lead tin selenide Pb₄SnSe₅ (space group #166), (010) slab, slab thickness = 6.4 Å
functional: DFT-PBE
workfunction: 4.1 eV

B2 nickel monoaluminide, (110) slab, slab thickness = 18.2 Å
functional: DFT-PBEsol
workfunction: 4.8 eV
measured: work function 4.81 eV (CsCl structure (B2), (110) face, photoemission low-energy cutoff)